Simulation summary

zincochromite (ZnCr2O4) by PBEsol, at 300 K with vibrations => vibrationally corrected PBEsol equilibrium volume at 300 K 10.17 Å^3/atom; vs experiment: volume 10.32 Å³/atom (298 K, diffraction)